Computed values

Q: What does r2SCAN meta-GGA give for Mn$_{5}$Ge$_{3}$ (P6$_{3}$/mcm)?
A: The theoretical energy band gap is 0.00 eV.
In experiments on Mn5Ge3 (P63/mcm), the band gap is 0 eV (metallic, no gap).

Q: What does r2SCAN meta-GGA give for TcN (Im-3)?
A: The incompressibility is 242 GPa.

Q: What does r²SCAN+rVV10 give for ZrNbFe$_{4}$ (F-43m)?
A: The volume per atom is 14.1 Å³ per atom.

Task: estimate the r2SCAN meta-GGA result for Ta$_{19}$Ir$_{18}$Cu$_{3}$ (Pmm2).
Answer: volume per atom 16.2 Å³ per atom

Task: estimate the r2SCAN meta-GGA result for Sm$_{2}$MoMn$_{3}$Ge$_{4}$ (P-4m2) (remark: 4f levels left out).
Answer: theoretical energy band gap 0.00 eV

Task: estimate the PBEsol+DMFT at 600 K with a fixed double counting, paramagnetic result for V$_{8}$Rh (I4/mmm) (double counting: fixed, bands: pbesol, kelvin: 600).
Answer: E$_{g}$ (DMFT, paramagnetic) 0.0 eV, correlation-induced mass enhancement calculated with DMFT 1.27, linear specific-heat coefficient γ (DMFT, per f.u.) 34.2 mJ/(mol K²), largest dynamically screened local magnetic moment along a single axis in the paramagnetic phase (DMFT) 0.25 μ_B and largest equal-time local moment along one axis in DMFT 1.88 μ_B

Q: What does r²SCANh give for LiMg$_{2}$MnN$_{4}$ (Pmn2$_{1}$)?
A: The net spin moment is 0.00 Bohr magnetons per atom.

Q: What does r2SCAN meta-GGA give for NiO (P6$_{3}$/mmc)?
A: The theoretical min. direct gap is 2.32 eV.
In experiments on NiO (R-3m), the band gap is 4.0 eV (powder, O K-edge x-ray emission and absorption).

Q: What does r2SCAN meta-GGA give for ThTiO$_{4}$ (I4$_{1}$/a)?
A: The incompressibility is 176 GPa.

Task: estimate the r2SCAN meta-GGA result for the (013) facet of Li$_{7}$SbTe$_{2}$ (Imm2).
Answer: surface energy σ 0.32 J m-2

Q: What does r2SCAN meta-GGA give for Zn$_{2}$Al$_{2}$O$_{5}$ (P2$_{1}$)?
A: The mass density is 4.88 g/cm^3, the E$_{compound}$ − E$_{competing}$ phases is 54 meV atom⁻¹ and the cohesive energy of the solid is 5.27 eV/atom.

Q: What does r²SCAN+rVV10 give for trigonal ZnPdGa2Te5 (P3m1)?
A: The E$_{form}$ is -0.40 eV/atom.

Task: estimate the r²SCAN+rVV10 result for MgIrAs$_{2}$Se$_{6}$ (Pbca).
Answer: theoretical energy band gap 0.68 eV

Q: What does r2SCAN meta-GGA give for Mn3Cu2Be11 (Pm-3m)?
A: The net spin moment is 0.56 Bohr magnetons per atom.

Task: estimate the r²SCAN+U+rVV10 result for Bi$_{3}$NiO$_{6}$ (P-1).
Answer: E$_{form}$ -1.28 eV/atom

Task: estimate the r²SCAN+U result for NiPd$_{2}$O$_{3}$ (C2/c).
Answer: volume per atom 11.8 Å³ per atom

Task: estimate the r2SCAN meta-GGA result for the (101) surface of TlZr2O2 (I4/mmm).
Answer: surface energy σ 1.19 J m-2

Q: What does r²SCAN+rVV10 give for the (100) facet of LiGeTe$_{2}$ (P-1)?
A: The surface energy σ is 0.25 J m-2.

Q: What does r2SCAN meta-GGA give for Lu$_{3}$O$_{4}$ (P-1)?
A: The E$_{form}$ is -3.63 eV/atom.

Q: What does r²SCAN+rVV10 give for Cu$_{2}$Hg$_{2}$SnO$_{5}$ (R-3m)?
A: The volume per atom is 13.7 Å³ per atom.

Task: estimate the r2SCAN meta-GGA result for Fe$_{4}$CoPd$_{6}$Pt$_{7}$ (Amm2).
Answer: r2SCAN saturation magnetization μ_0M_s 0.93 T, anisotropy field μ0H_A (self-consistent r2SCAN) 6.8 T, self-consistent r2SCAN energy-product limit 171 kJ/m³ and self-consistent r2SCAN magnetic hardness parameter 1.91

Q: What does r2SCAN meta-GGA give for Mo$_{3}$Co$_{2}$C (P4$_{1}$32)?
A: The E$_{form}$ is 0.06 eV/atom.

Q: What does the RPA on formation and cohesion (on r²SCAN's orbitals) give for TiMo$_{2}$N$_{4}$ (Pbcn) (remark: from hcp Ti)?
A: The formation energy in the random phase approximation is -0.85 eV/atom.

Task: estimate the r2SCAN meta-GGA result for Y$_{4}$AgGa$_{3}$ (Imma) (remark: the magnetic order is undecided).
Answer: net spin moment 0.05 Bohr magnetons per atom

Q: What does r2SCAN meta-GGA give for MnFe$_{2}$IrB$_{2}$ (I4$_{1}$md) (remark: the magnetic order is undecided)?
A: The maximum local magnetic moment is 2.89 μ_B, the saturation magnetisation μ_0M_s is 1.64 T, the unsigned degree of spin polarisation at E$_{F}$ is 34 % and the energy advantage of parallel spin alignment over the best alternative arrangement is 1 meV per magnetic atom.

Q: What does r²SCAN with spin-orbit coupling give for HfMnSiH (P4/nmm) (spins: c)?
A: The r2SCAN distance in energy of the closest Weyl or Dirac crossing from the Fermi level is 0.56 eV and the momentum-space distance between the Weyl points closest to the Fermi energy, calculated with r2SCAN is 0.316 Å⁻¹.

Q: What does r2SCAN meta-GGA give for Ba3SrCu2Se4 (I-42m)?
A: The mass density is 5.04 g/cm^3, the E$_{compound}$ − E$_{competing}$ phases is 175 meV atom⁻¹, the cohesive energy of the solid is 4.31 eV/atom and the electronic DOS g(E$_{F}$) is 0.21 per eV per atom.

Task: estimate the r²SCANh result for K$_{2}$HgSn (P6$_{3}$/mmc).
Answer: net spin moment 0.00 Bohr magnetons per atom

Task: estimate the r2SCAN meta-GGA result for the (210) facet of Fe$_{2}$RuPd (Fm-3m).
Answer: vacuum work function 4.26 eV

Q: What does r²SCAN+rVV10 give for CdZnSnBiSbTe (P3m1)?
A: The volume per atom is 33.2 Å³ per atom.

Q: What does r2SCAN meta-GGA give for the (01-12) facet of ScMo$_{2}$Re$_{2}$C$_{4}$ (P-3m1)?
A: The vacuum work function is 4.23 eV.

Q: What does HSE06 hybrid DFT give for B$_{2}$As (C2/m)?
A: The theoretical min. direct gap is 2.36 eV.